DFT results

We ran DFT-PBEsol on zinc-blende ZnSe (remark: without LO-TO splitting) and found that its top zone-centre optical mode is 210 1/cm. Measurements on it find a highest zone-centre phonon of 205 cm⁻¹ (zinc blende, powder, 300 K, Raman scattering).

We ran PET-OMat-S (machine-learned potential) on Co$_{6}$MoW in #187 (remark: without LO-TO splitting) and found that its top zone-centre optical mode is 292 1/cm.

When Mg$_{2}$SnO$_{4}$ (magnesium orthostannate) in #227 (fixed Mg$_{2}$GeO$_{4}$ cell) is calculated with DFT-PBEsol (remark: without LO-TO splitting), the top zone-centre optical mode is 814 1/cm.

We ran DFT-r2SCAN on Si5Ge3 in P-43m (at 2 GPa) (remark: without LO-TO splitting) and found that its top zone-centre optical mode is 486 1/cm.

We ran DFT-PBE on B2 AgSc in Pm-3m (remark: without LO-TO splitting) and found that its top zone-centre optical mode is 158 1/cm.

When ZnHgCdTe$_{3}$ in #156 is calculated with DFT-PBE (remark: without LO-TO splitting), the top zone-centre optical mode is 169 1/cm.

We ran EAM (force field) on purple plague (AuAl$_{2}$) in #225 (-1.6% strain applied along the [001] axis) (remark: without LO-TO splitting) and found that its top zone-centre optical mode is 199 1/cm.

When AlCl3 in C2/m (+2% biaxial strain in the (001) plane) is calculated with PBE+D3(BJ) (remark: without LO-TO splitting), the top zone-centre optical mode is 429 1/cm.

When Ga$_{4}$PAsSb$_{2}$ in #156 is calculated with DFT-r2SCAN (remark: without LO-TO splitting), the top zone-centre optical mode is 350 1/cm.

When Sc4In2AlN7 in R3m is calculated with PET-OMat-S (machine-learned potential) (remark: without LO-TO splitting), the top zone-centre optical mode is 637 1/cm.

We ran DFT-r2SCAN on Pd$_{2}$LaAs$_{2}$ in #123 (remark: without LO-TO splitting) and found that its top zone-centre optical mode is 200 1/cm.

When Al$_{3}$Cu$_{3}$Ag$_{2}$ in #12 is calculated with PET-OMat-S (machine-learned potential) (remark: without LO-TO splitting), the top zone-centre optical mode is 309 1/cm.

We ran PET-OMat-S (machine-learned potential) on WMg$_{2}$B$_{6}$ in #191 (remark: without LO-TO splitting) and found that its top zone-centre optical mode is 849 1/cm.

We ran DFT-PBEsol on Zn$_{2}$CaP$_{2}$ in #164 ((0001) biaxial strain, ε = +2%) (remark: without LO-TO splitting) and found that its top zone-centre optical mode is 292 1/cm.

When 2H-CuAlO2 in P63/mmc (-2.4% biaxial strain in the (0001) plane) is calculated with DFT-PBE (remark: without LO-TO splitting), the top zone-centre optical mode is 843 1/cm. In the lab, unstrained CuAlO2 (delafossite 3R, R-3m) shows a highest zone-centre phonon of 773 cm⁻¹ (powder, 300 K, Raman spectroscopy).

We ran PET-OMat-S (machine-learned potential) on NbMoSi4 in Cmmm (remark: without LO-TO splitting) and found that its top zone-centre optical mode is 378 1/cm.